We ran r²SCAN on ordered PbS0.5Te0.5 (R-3m, rhombohedral) and found that its computed energy gap is 0.89 eV. When cubic ZrAl3 is calculated with PBEsol, the computed energy gap is 0.00 eV. When ZrAl3 (tetragonal, I4/mmm) is measured, the band gap is 0 eV (a metal, no gap). When Sn2GeC5 (Amm2) is calculated with r²SCAN, the computed energy gap is 0.00 eV. We ran GLLB-SC on ZnO2 (Pa-3) (+3% uniaxial strain along [110]) and found that its computed energy gap is 4.01 eV. Measurements on ZnO2 (Pa-3) find a band gap of 4.6 eV (nanostructure, optical absorption). We ran HSE06 on Tl2Al3P3S3 (Pmm2, orthorhombic) and found that its computed energy gap is 1.65 eV. We ran rev-vdW-DF2 on WTiSSe3 (C2/m, monoclinic) (at 1.5 GPa) and found that its computed energy gap is 0.00 eV. We ran PBE0 on ordered In0.75Ga0.25P0.25As0.75 (P3m1, trigonal) (+1.5% biaxial strain in the (0001) plane) and found that its computed energy gap is 1.08 eV. When ordered AlP0.375Sb0.625 (P3m1, trigonal) is calculated with PBEsol (remark: doubtful: the gap is so narrow that the bands may be crossed or inverted), the computed energy gap is 0.02 eV.